## SnPtSe4, sheet, -1.2% uniaxial strain in its plane, at right angles to a shortest lattice vector
PBE results
remark: without LO-TO splitting
highest optical phonon frequency at Γ: 230 cm⁻¹

## ordered In0.625Ga0.375Te [C2], +1.6% biaxial strain parallel to (100), zero out-of-plane strain
HSE06@PBE results
theoretical minimum direct energy gap: 0.890 eV

## Sr2SnNbO6 [P4/mmm]
MACE-MPA-0 (machine-learned potential) results
elastic stiffness c44: 59.08 GPa

## YIn2Al2N5 [Cm], under uniaxial strain of +2% in the [010] direction
PBE results
energy relative to the unstrained structure: 2.866 meV atom⁻¹
uniaxial stress σ (positive in tension): 3.325 GPa

## TiCoNiSi6 [P3m1]
LDA results
DOS near EF (about ±0.2 eV): 0.269 states/eV per atom

## TaWCo6 [P-6m2]
EAM (force field) results
elastic stiffness c11: 128.4 GPa
elastic stiffness c12: 387.8 GPa
elastic stiffness c13: 144.1 GPa
elastic stiffness c33: 355.1 GPa
elastic stiffness c44: 47.13 GPa

## 2H-SiC, (11-20)-plane biaxial strain: -1%
GFN1-xTB (tight binding) results
average volume per atom: 11.2 Å3/atom
expt.: unstrained SiC (P63mc): volume = 10.34 Å³/atom (diffraction)

## Mg6WTeO12 [R-3], at the lattice parameters of Mg6TeSeO12
r2SCAN results
theoretical energy gap: 3.98 eV